Compound, Space group, System, Functional, Remark, Result, expt.
NiTe, R3m, -, DFT (PBEsol), -, mean density of states in a window of roughly ±0.2 eV centred on EF 0.545 states/eV per atom, -
PbCdTe2, P-6m2, -, DFT-LDA, -, mean density of states in a window of roughly ±0.2 eV centred on EF 0.291 states/eV per atom, -
Co3Pd, C2/m, "spin-polarized, FM", r2SCAN meta-GGA, -, mean density of states in a window of roughly ±0.2 eV centred on EF 0.788 states/eV per atom; average Fermi velocity 3.813 10⁵ m/s; spin polarization near the Fermi level -68.75 %; max. atomic spin moment ms 1.953 μB, -
WHfS2Se2, P-6m2, -, PBE+D3(BJ), -, mean density of states in a window of roughly ±0.2 eV centred on EF 0.183 states/eV per atom, -
CrSnS4, Cmmm, -, DFT (PBEsol), -, mean density of states in a window of roughly ±0.2 eV centred on EF 0.494 states/eV per atom; spin polarization near the Fermi level 67.82 %; max. atomic spin moment ms 2.229 μB, -
cubic perovskite LaMnO3, -, -, r2SCAN meta-GGA, -, mean density of states in a window of roughly ±0.2 eV centred on EF 0.101 states/eV per atom; spin polarization near the Fermi level 99.84 %; max. atomic spin moment ms 3.727 μB, "LaMnO3 (perovskite, Pnma): ordered moment = 3.9 μB (for Mn)"
TaSi, P63/mmc, 3 GPa, optB88-vdW, -, mean density of states in a window of roughly ±0.2 eV centred on EF 0.840 states/eV per atom, -
InGaNSb, P3m1, -, LAK, -, mean density of states in a window of roughly ±0.2 eV centred on EF 0.236 states/eV per atom, -
Ni2In-type Mn2Sn, P63/mmc, -, DFT-LDA, doubtful, mean density of states in a window of roughly ±0.2 eV centred on EF 0.967 states/eV per atom, -
MoReS2Se2, -, "nanosheet, both in-plane lattice constants changed by +1.6%", DFT (PBE), -, mean density of states in a window of roughly ±0.2 eV centred on EF 0.588 states/eV per atom; E_strain 4.400 meV per atom; mean in-plane 2D stress (positive = tensile) 1.274 N/m, -
KScPb2O6, Amm2, -, revPBE, doubtful, mean density of states in a window of roughly ±0.2 eV centred on EF 0.056 states/eV per atom, -
Hf2TiTaN4, P2/m, -, DFT (PBEsol), -, mean density of states in a window of roughly ±0.2 eV centred on EF 0.386 states/eV per atom, -
PbTiO2Te, I4mm, -, DFT (PBEsol), -, mean density of states in a window of roughly ±0.2 eV centred on EF 0.277 states/eV per atom, -
CoAs, Pnma, -, DFT (PBEsol), -, mean density of states in a window of roughly ±0.2 eV centred on EF 0.630 states/eV per atom, -
Zr2TiPdSi4, Pm, "biaxial ε∥ = -1.2%, (010) plane", DFT (PBE), -, mean density of states in a window of roughly ±0.2 eV centred on EF 0.505 states/eV per atom, -
Pd, Fm-3m, -0.5% uniaxial strain along [111], DFT-LDA, -, mean density of states in a window of roughly ±0.2 eV centred on EF 2.140 states/eV per atom; average Fermi velocity 2.986 10⁵ m/s, -
RhHgPb4, I422, -, SCAN, -, mean density of states in a window of roughly ±0.2 eV centred on EF 0.554 states/eV per atom, -
B2 AlRu, Pm-3m, -, revPBE, -, mean density of states in a window of roughly ±0.2 eV centred on EF 0.833 states/eV per atom; average Fermi velocity 5.328 10⁵ m/s; Hill shear modulus 105.6 GPa; E_Hill 268.7 GPa; C11 305.8 GPa; C12 141.9 GPa, "shear modulus = 106 GPa (polycrystal, experimental column of Table 8), Young's modulus = 271 GPa (polycrystal, experimental column of Table 8)"
Ni3Al, Fm-3m, at 12 GPa, DFT (PBEsol), -, mean density of states in a window of roughly ±0.2 eV centred on EF 0.666 states/eV per atom; average Fermi velocity 3.235 10⁵ m/s, -
C15 SrRh2, -, -, DFT-LDA, -, mean density of states in a window of roughly ±0.2 eV centred on EF 1.141 states/eV per atom, -
bcc Na, -, -, WC, -, mean density of states in a window of roughly ±0.2 eV centred on EF 0.465 states/eV per atom; average Fermi velocity 10.51 10⁵ m/s, -
VTe2, -, "nanosheet, uniaxially strained in-plane by +1.5%, normal to a shortest lattice vector", DFT (PBE), doubtful, mean density of states in a window of roughly ±0.2 eV centred on EF 0.641 states/eV per atom; spin polarization near the Fermi level 21.19 %, -
Mn3Se2, P4mm, under +4.5% shear between [100] and [001], DFT (PBE), -, mean density of states in a window of roughly ±0.2 eV centred on EF 0.721 states/eV per atom; spin polarization near the Fermi level -28.18 %; max. atomic spin moment ms 2.424 μB, -
W2AgNi, Pmmm, -, r2SCAN meta-GGA, -, mean density of states in a window of roughly ±0.2 eV centred on EF 0.959 states/eV per atom; average Fermi velocity 3.963 10⁵ m/s, -
Fe2CoPd, Cmcm, -, DFT (PBEsol), -, mean density of states in a window of roughly ±0.2 eV centred on EF 0.714 states/eV per atom; spin polarization near the Fermi level -56.69 %; max. atomic spin moment ms 2.683 μB, -
TaNb3N4, P-6m2, "(10-10) biaxial strain, ε∥ = +1.5%, ε⊥ = 0", DFT (PBEsol), -, mean density of states in a window of roughly ±0.2 eV centred on EF 0.199 states/eV per atom; E_strain 11.54 meV per atom; average in-plane stress (tensile positive) 11.63 GPa, -
delta-NbN, -, -, MS2, doubtful, mean density of states in a window of roughly ±0.2 eV centred on EF 0.420 states/eV per atom, -
Ti2MoNbRu4, Pmmm, "biaxial ε∥ = -3.6%, (100) plane", DFT (PBE), -, mean density of states in a window of roughly ±0.2 eV centred on EF 0.915 states/eV per atom; E_strain 47.37 meV per atom; average in-plane stress (tensile positive) -13.43 GPa, -
Hf2WC3, I4/mmm, -, DFT (PBE), -, mean density of states in a window of roughly ±0.2 eV centred on EF 0.343 states/eV per atom, -
MnZnO2, Pmc21, "biaxial ε∥ = -2%, (001) plane", DFT (PBE), doubtful, mean density of states in a window of roughly ±0.2 eV centred on EF 0.064 states/eV per atom; spin polarization near the Fermi level 74.82 %, -
NbPtS4, P2/m, keeping the VPtS4 lattice, PBE+D3(BJ), -, mean density of states in a window of roughly ±0.2 eV centred on EF 0.627 states/eV per atom, -
NiO, Fm-3m, +1.5% biaxial strain in the (001) plane, LDA (VWN), not the ground state, mean density of states in a window of roughly ±0.2 eV centred on EF 0.974 states/eV per atom; average Fermi velocity 4.041 10⁵ m/s; max. atomic spin moment ms 0.000 μB, "unstrained NiO (rock salt, Fm-3m): ordered moment = 1.8 μB (for Ni, approximate)"